Calculated properties

BaAuGa2 (Cmcm), on the lattice of BaCuGa2 by DFT (r2SCAN) -> mean distance to the closest neighbouring atom 2.777 Å, Au-site bond length averaged over the 6 nearest neighbours 2.587 Å
Rb2LiCdF6 (Fm-3m), +0.5% biaxial strain in the (001) plane by PET-MAD-S 1.6 (machine-learned potential) -> strain-induced change in total energy 0.114 meV/atom, mean biaxial stress (tension positive) 0.268 GPa
IrB2 (Pmmn) by DFT-PBEsol -> DOS within ~0.2 eV of EF 0.273 states/eV per atom, arithmetic mean of the Voigt and Reuss shear moduli 102.7 GPa, Hill Young's modulus EH 276.2 GPa, VRH Poisson's ratio 0.345, aggregate compressional wave velocity VP 5.882 km s⁻¹, transverse sound velocity vt of the polycrystalline aggregate 2.863 km s⁻¹
FeSnNi6 (P4/mmm) by DFT-PBEsol -> atomic volume 11.5 Å^3/atom
B6P2AsSb3 (P3m1) by DFT-PBEsol -> arithmetic mean of the Voigt and Reuss shear moduli 100.2 GPa, Hill Young's modulus EH 237.4 GPa, elastic tensor component C11 261.8 GPa, elastic tensor component C12 71.07 GPa, elastic tensor component C13 31.77 GPa, elastic tensor component C33 339.3 GPa
Ca5Ir3S12 (P-62m) by hybrid DFT (HSE06) -> DOS within ~0.4 eV of EF 0.422 states/eV per atom
MgPt4Zn3 (I4/mmm), +1.2% biaxial strain in the (100) plane by PET-OMAD-S (machine-learned potential) -> strain-induced change in total energy 2.577 meV/atom, mean biaxial stress (tension positive) 2.483 GPa
In2GaPAs2 (I-4m2) by MACE-MPA-0 (machine-learned potential) -> formation enthalpy -0.27 eV/atom
CsLuCl2Br2 (R3m), at 1.5 GPa by DFT (r2SCAN) -> computed min. direct gap 4.934 eV
Ruddlesden-Popper Sr2SnO4 (I4/mmm) by DFT-PBEsol -> atomic volume 14.7 Å^3/atom
Hf8Mo (I4/mmm) by SevenNet-l3i5 (machine-learned potential) (remark: without LO-TO splitting) -> highest Γ-point phonon frequency 141 1/cm
Cs3In3As2 (R-3m) by DFT (r2SCAN) -> atomic volume 35.3 Å^3/atom
LaFe2Ga (P6_3/mmc) by WC (remark: doubtful: it includes the strain energy of another functional's geometry) -> formation enthalpy -0.06 eV/atom
K3NaAg2SbBi (P1) by DFT (r2SCAN) -> formation enthalpy -0.44 eV/atom
InSeBr (P63mc) by DFT (LDA) (remark: doubtful: the cell is unstable against strain in DFT) -> elastic tensor component C44 7.09 GPa, VRH Poisson's ratio 0.318
Pb2SiC (R3m), at 1 GPa by DFT-PBEsol -> DOS within ~0.2 eV of EF 0.304 states/eV per atom
YAlTa2O8 (I-4) by mBEEF -> computed Eg 3.72 eV
C6H11NO5 (P1) by rVV10 -> atomic volume 8.1 Å^3/atom [experimental value: volume = 8.15 Å³/atom (150 K, diffraction)]
ErAuAg (I4mm) by DFT-PBEsol -> formation enthalpy -0.60 eV/atom
ordered Ba1.5Sr0.5FeO3 (C2) by DFT (r2SCAN) -> formation enthalpy -2.41 eV/atom
Li9NO3 (Pm-3m) by HLE16 -> extinction coefficient k at 193 nm 0.390, long-wavelength index of refraction (isotropic average) 1.716, Δn (ne − no) 0.000
Sc2Co9Ga (P4/mmm) by hybrid DFT (HSE06) -> magnetic moment 1.04 μB/atom
Rh5Pd (P-3m1) by DFT (r2SCAN) -> formation enthalpy 0.03 eV/atom
PtPdSi4 (R-3m) by r²SCAN+rVV10 -> DOS within ~0.2 eV of EF 0.297 states/eV per atom